Calculated properties

1. delta′-dititanium nitride, under biaxial strain of +1.6% in the (001) plane: PET-MAD-S 1.6 (machine-learned potential) volume per atom 12.8 A^3/atom; vs measured: unstrained Ti2N (I41/amd): volume = 12.58 Å³/atom (diffraction)
2. W3MoTe8 in P-6m2: LDA (remark: doubtful) hole conductivity effective mass (directional harmonic mean) 1.407 m₀
3. orthorhombic TaTiSi2 in Pmc21, #26: PET-OMat-S (machine-learned potential) VRH shear modulus G 98.33 GPa, Young's modulus (Voigt–Reuss–Hill average) 248.2 GPa
4. orthorhombic HfZrSi2 in Pmn21, #31: r²SCAN+SOC DOS within ~0.4 eV of EF 0.257 states/eV per atom